Al$_6$Hf$_5$NbPd$_4$ (space group Amm2, no. 38) by PET-OMAD-S (machine-learned potential) -> atomic volume 18 Å³ per atom
Al$_4$InNi$_8$SnY$_2$ (space group C2/m, no. 12) by hybrid DFT (HSE06) -> atomic volume 15 Å³ per atom
BaFeH$_8$Mg$_2$ (space group P$\bar{3}$m1, no. 164) by DFT-LDA -> atomic volume 10 Å³ per atom
C$_4$CrNb$_2$Zr (space group R3m, no. 160) by DFT (r2SCAN) (remark: doubtful) -> atomic volume 11 Å³ per atom
Cl$_6$InK$_4$Tl (space group C2/m, no. 12) by DFT-LDA -> atomic volume 29 Å³ per atom
AgCa$_2$ (space group P$\bar{6}$2m, no. 189) by DFT (r2SCAN) -> atomic volume 31 Å³ per atom
TaW$_2$ (space group P6$_3$/mmc, no. 194) by hybrid DFT (HSE06) -> atomic volume 17 Å³ per atom
LaNi4Si2 (space group I4/mcm) by PET-OMat-S (machine-learned potential) -> atomic volume 14 Å³ per atom
ordered Ba$_{0.5}$Sr$_{0.5}$O$_2$ (space group Cmmm, no. 65) by r²SCAN+D3(BJ) -> atomic volume 15 Å³ per atom
TiTe4 (space group P4/mcc) by hybrid DFT (HSE06) -> atomic volume 29 Å³ per atom
In2GaAl2As5 (space group C2/m) by PET-MAD-S 1.6 (machine-learned potential) -> atomic volume 20 Å³ per atom
Au$_2$BrCs$_3$ (space group P4/mmm, no. 123) by MS1 -> atomic volume 42 Å³ per atom
AuAl (space group Pnma) by SevenNet-0 (machine-learned potential) (remark: doubtful: it relaxed to a cell whose proportions differ from the given one's by over 8%) -> atomic volume 18 Å³ per atom
AsCsNaRb (space group P6$_3$mc, no. 186) by hybrid DFT (HSE06) -> atomic volume 39 Å³ per atom
Cr$_3$Nb$_6$V$_2$Zr (space group Cmmm, no. 65) by DFT (r2SCAN) -> atomic volume 16 Å³ per atom
As$_4$CdIn$_2$Sn (space group I$\bar{4}$2m, no. 121) by DFT (r2SCAN) -> atomic volume 28 Å³ per atom
IrRu$_3$S$_8$ (space group R$\bar{3}$, no. 148) by MACE-MPA-0 (machine-learned potential) -> atomic volume 15 Å³ per atom
CdMgS$_3$Zn (space group Imm2, no. 44) by DFT-LDA -> atomic volume 22 Å³ per atom
PdPtS$_2$Se$_2$ (space group C2/m, no. 12) by rev-vdW-DF2 -> atomic volume 21 Å³ per atom
WCo4Rh4 (space group Cm) by hybrid DFT (HSE06) -> atomic volume 13 Å³ per atom
Ag2In2STe2Se (space group C2) by TM (remark: doubtful: this method may have relaxed the cell to another structure than the given one) -> atomic volume 28 Å³ per atom
GdO$_2$Rb (space group R$\bar{3}$m, no. 166) by DFT (r2SCAN) -> atomic volume 18 Å³ per atom [measured: volume = 17.79 Å³/atom (diffraction)]
BaGe$_2$La (space group Cmcm, no. 63) by DFT (PBEsol) -> atomic volume 29 Å³ per atom
S$_2$SeTe$_2$Zn$_5$ (space group R3m, no. 160) by PET-OMAD-S+D3(BJ) (machine-learned potential) -> atomic volume 22 Å³ per atom